Calculated properties

Experimentally, unstrained ZnSe0.5Te0.5 (alloy, F-43m) has a band gap of 2.3 eV. When ordered ZnSe0.5Te0.5 (R3m, rhombohedral) (uniaxial strain ∥ [0001]: +1%) is calculated with PBEsol, the theoretical min. direct gap is 0.462 eV.
In experiments on unstrained CaTiO3 (orthorhombic perovskite, Pnma), the smallest direct gap is 3.5 eV (Gamma-Gamma, approximate). We ran HSEsol on CaTiO3 (Pm-3m, cubic) (lattice parameters set to PbTiO3 values) and found that its theoretical min. direct gap is 3.646 eV.
When zincblende Si0.5Ge0.5 (F-43m, cubic) (-1.6% equibiaxial strain in (110)) is calculated with PBE0@PBE, the theoretical min. direct gap is 3.240 eV.
Measurements on CdI2 (P63mc) find a smallest direct gap of 3.8 eV (at an unstated temperature, by optical reflectivity, on a single crystal). When 6H-CdI2 (P-3m1) (-1.5% biaxial strain in the (0001) plane) is calculated with HSE06@PBE, the theoretical min. direct gap is 3.106 eV.
When Si2N2O (Cmc2_1, orthorhombic) (+2% equibiaxial strain in (100)) is calculated with PBE0@PBE, the theoretical min. direct gap is 7.038 eV.
When YScInAlO6 (R3, rhombohedral) (uniaxial strain ∥ [1-100]: +3%) is calculated with HSE06, the theoretical min. direct gap is 5.297 eV.
When unstrained SnGa4Se7 (monoclinic, Pc) is measured, the band gap is 2.55 eV (single crystal). When SnGa4Se7 (Pc, monoclinic) (uniaxial strain ∥ [001]: -1%) is calculated with HSE06@PBE, the theoretical min. direct gap is 2.564 eV.
When Ca2HfSnO6 (I4/m, tetragonal) is calculated with HSE06@PBE, the theoretical min. direct gap is 5.656 eV.
Experiment gives GaP0.6As0.4 (alloy, F-43m) a smallest direct gap of 2.16 eV (polycrystal, 1e+17 carriers per cm³, 300 K, electroreflectance). We ran PBEsol+D3(BJ) on ordered GaP0.6As0.4 (R3m, rhombohedral) and found that its theoretical min. direct gap is 1.238 eV.
Experiment gives TlBiS2 (R-3m) a band gap of 0.4 eV. We ran HSE06@PBE on TlBiS2 (R-3m, rhombohedral) and found that its theoretical min. direct gap is 0.881 eV.
We ran GW (G0W0@PBE) on AlBN2 (P3m1, trigonal) (-1% equibiaxial strain in (0001)) and found that its theoretical min. direct gap is 6.378 eV.
We ran PBE0@PBE on GaB5N4P2 (Amm2, orthorhombic) (pressure: 1 GPa) and found that its theoretical min. direct gap is 1.645 eV.
In experiments on unstrained BaTiO3 (Pm-3m), the band gap is 3.41 eV (thermal gap from high-temperature equilibrium conductivity (above 600 C), conductivity minimum vs PO2). When cubic BaTiO3 (+0.8% equibiaxial strain in (001)) is calculated with PBE, the theoretical min. direct gap is 1.860 eV.
When YAlO3 (R32, rhombohedral) (+2% equibiaxial strain in (0001)) is calculated with HSE06@PBE, the theoretical min. direct gap is 5.573 eV.
When LaYAlScO6 (R3, rhombohedral) is calculated with rSCAN, the theoretical min. direct gap is 4.564 eV.
As measured, ZnSnP2 (I-42d) has a band gap of 1.66 eV. When chalcopyrite ZnSnP2 (I-42d, tetragonal) is calculated with HSEsol, the theoretical min. direct gap is 1.439 eV.
We ran PBE0@PBE on a 2D form of ordered PbS0.5Se0.5 and found that its theoretical min. direct gap is 2.303 eV.
Experiment gives CdSe (F-43m) a band gap of 1.7 eV (sphalerite, 300 K, direct). When zinc-blende CdSe (F-43m) is calculated with GW (G0W0@PBEsol), the theoretical min. direct gap is 1.161 eV.
We ran LDA on MgGeO2 (P4mm, tetragonal) and found that its theoretical min. direct gap is 2.058 eV.
We ran PBE on TaVO5 (Pmn2_1, orthorhombic) (+0.8% equibiaxial strain in (010)) and found that its theoretical min. direct gap is 1.811 eV.
As measured, unstrained CuBr (F-43m) has a band gap of 2.94 eV (298 K). We ran HSEsol on gamma-CuBr (F-43m) (+2% biaxial strain in the (111) plane, other dimensions held) and found that its theoretical min. direct gap is 1.973 eV.
We ran HSE06 on Sr2CaF6 (Immm, orthorhombic) (pressure: 5 GPa) and found that its theoretical min. direct gap is 9.601 eV.
We ran PBE+D3+SOC on Ga3P2As (Imm2, orthorhombic) (lattice parameters set to In3P2As values) (remark: doubtful: the gap is so narrow that the bands may be crossed or inverted) and found that its theoretical min. direct gap is 0.029 eV.
When ordered W0.25Mo0.75Se2 (Pmm2, orthorhombic) (uniaxial strain ∥ [100]: +2.25%) is calculated with HSE06@PBE, the theoretical min. direct gap is 1.580 eV.